DFT results

Crystal & Space group & Case & Method & Remark & Result & observed \\
\hline
Ce2MnSe4 & P21 & - & DFT-r2SCAN & - & net spin moment 0.00 μ_B/atom & - \\
Tm2Sr3Si5 & P21/m & - & DFT-r2SCAN & 4f moments left out; the magnetic order is undecided & max. atomic moment 0.06 Bohr magnetons; magnetisation μ_0M 0.02 T; absolute value of the spin polarization at E_F 9 % & - \\
Ru3Ge2 & R-3m & - & DFT-r2SCAN & - & net spin moment 0.00 μ_B/atom & - \\
MoMn3N4 & C2/m & - & DFT-r2SCAN & - & max. atomic moment 3.95 Bohr magnetons; magnetisation μ_0M 0.00 T; absolute value of the spin polarization at E_F 0.00 %; energetic preference for ferromagnetism over the lowest-lying alternative ordering -139 meV per magnetic atom & - \\
NiMgH2 & P4/mmm & - & DFT-r2SCAN & - & net spin moment 0.00 μ_B/atom & - \\
ScCu5O4 & Pc & - & DFT-r2SCAN & - & enthalpy of formation -1.28 eV per atom & - \\
Cs3K2GeO3N2H3 & Pc & - & DFT-r2SCAN & - & V/N 21.7 Å³/atom & - \\
CoS (cobalt(II) sulfide) & Pa-3 & - & DFT-r2SCAN & - & max. atomic moment 2.21 Bohr magnetons; magnetisation μ_0M 0.00 T; energetic preference for ferromagnetism over the lowest-lying alternative ordering -158.8 meV per magnetic atom & - \\
B3P3N8 & C2 & - & DFT-HSE06 & - & calculated bandgap 4.26 eV & - \\
NbP & I41md & - & DFT-r2SCAN & - & bulk elastic modulus 195 GPa & bulk modulus 207 GPa (synchrotron XRD in a diamond anvil cell) \\
CoAl3O6 & Pc & - & DFT-r2SCAN & - & V/N 8.5 Å³/atom & - \\
ZnBaGe & P63/mmc & (10-12) face & DFT-r2SCAN & - & surface energy γ 0.70 J m⁻² & - \\
Be2CoFe4Si & I4/mcm & - & r2SCAN with spin-orbit coupling, self-consistent & - & magnetic anisotropy constant K (r²SCAN, self-consistent) 0.20 MJ/m³; MAE per magnetic atom (r2SCAN, self-consistent) 0.020 meV & - \\
Sr3ZrSe5 & C2/m & - & PET-MAD, harmonic, on a structure that the potential relaxed and DFT didn't & - & wavenumber of the lowest-lying q = 0 optical phonon computed with an ML potential (negative for an unstable mode) 22 cm⁻¹; highest zone-centre mode wavenumber from an ML force field neglecting LO/TO splitting 217 cm⁻¹; minimum phonon frequency over cell-doubling q-points with a machine-learned interatomic potential (negative values denote imaginary frequencies) 11 cm⁻¹; imaginary soft-mode frequency from an ML potential (most negative value, 0 if none) 0 cm⁻¹; MLIP maximum phonon frequency 220 cm⁻¹; mean phonon frequency ⟨ω⟩ (MLIP) 125 cm⁻¹ & - \\
BaMn2N2 & I4/mmm & - & DFT-r2SCAN & - & energy relative to competing phases 12 meV atom⁻¹ & - \\
NbTa2Zr6C2N7 & P63mc & - & r2SCAN, Reuss's bound at 300 K & - & Reuss bulk modulus K_R at 300 K (r2SCAN) 273.0 GPa & - \\